InGaSb$_{2}$ (P3m1) (+3% shear deformation between [11$\bar{2}$0] and [1$\bar{1}$00]) was studied in DFT (LDA), where its strain energy per atom equals 2.083 meV atom⁻¹ and its stress in shear equals 0.752 GPa.

Bi$_{2}$O$_{2}$Te (I4/mmm) was studied in WC, where its DOS within ~0.2 eV of E$_{F}$ equals 0.043 states/eV per atom.

LaTiAl2O6 (P-3m1) was studied in DFT-PBE, where its magnetic moment equals 0.10 μB per atom.

Within DFT-PBE, PrNi2Sb2 (I4/mmm) (remark: not the ground state) is found to have a crystallographic density D$_{x}$ of 8.091 g cm⁻³, an average nearest-neighbor distance of 2.691 Å, an a-axis lattice constant of 4.362 Å, a c lattice constant of 10.82 Å and an avg. NN distance at the Sb site (5 neighbors) of 2.594 Å.

Within RPBE, 21R-SiC (R3m) (+2% biaxial strain in the (0001) plane) is found to have a m$_{e}$* of 0.43 mₑ. In experiments on unstrained SiC (α, wurtzite, P63mc), the electron mass is 0.6 m_e.

GeSiO$_{4}$ (I4$_{1}$md) (+1.5% [001] uniaxial strain) was studied in DFT-PBEsol, where its hole effective mass (harmonic mean over directions) equals 1.219 mₑ, its strain energy per atom equals 2.858 meV atom⁻¹ and its uniaxial stress (tension positive) equals 7.245 GPa.

Within WC, Mg3Pb3S4Se2 (Cm) is found to have a m$_{e}$* of 0.30 mₑ.

La$_{5}$YO$_{9}$ (Cm) was studied in DFT (r2SCAN), where its a-axis lattice constant equals 13.85 Å, its b equals 3.910 Å, its c lattice constant equals 9.087 Å, its crystallographic density D$_{x}$ equals 6.429 g cm⁻³, its average nearest-neighbor distance equals 2.367 Å and its angle between the a and c axes of the conventional cell equals 103.3 °.

NiAs-type CrAs (P63/mmc) was studied in rSCAN, where its magnetic moment equals 1.38 μB per atom. Experiment gives CrAs (zincblende, F-43m) a saturation moment per atom of 1.5 μB (film, 300 K, epitaxial on GaAs(001), field in plane, SQUID magnetometry).

Within r2SCAN+D3(BJ), a sheet of In$_{6}$Se$_{5}$S (uniaxial Δa/a$_{0}$ = -1%, with a the shortest lattice vector) (remark: doubtful) is found to have a hole effective mass (harmonic mean over directions) of 4.988 mₑ.

Cs$_{2}$AuF$_{4}$ (I4/mmm) was studied in PET-MAD-S 1.6 (machine-learned potential), where its volume equals 21.9 Å³ per atom.

LaAlO3 (I4/mcm) was studied in PW91, where its hole effective mass (harmonic mean over directions) equals 1.335 mₑ.

Within TPSS, tetragonal Sr$_{2}$MgMoO$_{6}$ is found to have a calculated band-gap energy of 2.22 eV. As measured, it has a band gap of 2.7 eV (powder, diffuse reflectance).

Within DFT (LDA), Bi$_{2}$RuAlO$_{6}$ (I4/m) is found to have a magnetic moment of 0.09 μB per atom.

Within DFT-PBEsol, orthorhombic perovskite BaTiO$_{3}$ (-1.5% [001] uniaxial strain) is found to have an a-axis lattice constant of 3.983 Å, a b of 5.677 Å, a c lattice constant of 5.621 Å, a crystallographic density D$_{x}$ of 6.093 g cm⁻³, an average nearest-neighbor distance of 2.076 Å and a smallest first-neighbour distance of oxygen of 1.879 Å. As measured, BaTiO3 (Amm2) has a = 3.99, b = 5.669, c = 5.682 Å (diffraction, on the paper's own axes). As measured, unstrained BaTiO3 (perovskite, P4mm) has a density of 6.02 g/cm³.

MgZnO$_{2}$ (P3m1) was studied in DFT (r2SCAN), where its lowest zone-center optical phonon frequency (negative if imaginary) equals 134.5 cm^-1, its average high-frequency dielectric constant equals 3.434 and its directionally averaged long-wavelength refractive index equals 1.853.